Calculated properties

[DFT (PBEsol)] MoAs (P63/mmc): density of states within about 0.2 eV of the Fermi level = 0.511 states/eV per atom, mean Fermi velocity = 5.244 10⁵ m/s
[DFT-LDA] BaMn2P2 (P-3m1): density of states within about 0.2 eV of the Fermi level = 0.781 states/eV per atom, spin polarisation near the Fermi level = -9.47 %, largest spin moment on one atom = 1.415 μB [measured: BaMn2P2 (ThCr2Si2-type tetragonal, I4/mmm): ordered moment 4.2 μB (powder, for Mn, neutron diffraction)]
[DFT (PBEsol)] SrZrTe6, nanosheet, +1.5% biaxial strain in its plane: density of states within about 0.2 eV of the Fermi level = 0.418 states/eV per atom, energy relative to the unstrained cell = 6.322 meV/atom, mean in-plane stress, positive in tension = 2.732 N/m
[vdW-DF] AuInSbCl (R3m), at 1.5 GPa: density of states within about 0.2 eV of the Fermi level = 0.581 states/eV per atom, mean Fermi velocity = 4.802 10⁵ m/s
[rVV10] Hf3Co3GeSi2 (P-6), on the lattice of Ti3Co3GeSi2: density of states within about 0.2 eV of the Fermi level = 0.639 states/eV per atom
[DFT (PBEsol)] YIn4N5 (I4/mmm): density of states within about 0.2 eV of the Fermi level = 0.119 states/eV per atom, shear modulus (Hill average) = 104.2 GPa, Young's modulus (Hill average) = 260.1 GPa, elastic constant C11 = 310.0 GPa, elastic constant C12 = 76.05 GPa, elastic constant C13 = 121.2 GPa
[DFT-LDA] IrAsI, nanosheet: density of states within about 0.2 eV of the Fermi level = 0.822 states/eV per atom
[DFT (PBEsol)] VN (P63/mmc), -3% biaxial strain in the (0001) plane: density of states within about 0.2 eV of the Fermi level = 0.320 states/eV per atom, mean Fermi velocity = 3.381 10⁵ m/s, energy relative to the unstrained cell = 35.52 meV/atom, mean in-plane stress, positive in tension = -23.94 GPa
[DFT (PBE)] double perovskite Ba2FeMoO6 (Fm-3m): density of states within about 0.2 eV of the Fermi level = 0.185 states/eV per atom, spin polarisation near the Fermi level = -100 %, largest spin moment on one atom = 4.239 μB [measured: ordered moment 4.1 μB (for Fe, give or take 0.1, at 10 K, by neutron diffraction, on a powder)]
[DFT (PBE)] Ag2Pb3 (P-3m1): density of states within about 0.2 eV of the Fermi level = 0.493 states/eV per atom
[optB88-vdW] Co4PtNi2Al (R-3m): density of states within about 0.2 eV of the Fermi level = 1.384 states/eV per atom, spin polarisation near the Fermi level = -67.58 %, largest spin moment on one atom = 1.330 μB
[DFT (PBEsol)] Zr2NbWC4 (C2/m), -1.2% uniaxial strain along [100]: density of states within about 0.2 eV of the Fermi level = 0.340 states/eV per atom, energy relative to the unstrained cell = 2.390 meV/atom, uniaxial stress, positive in tension = -5.291 GPa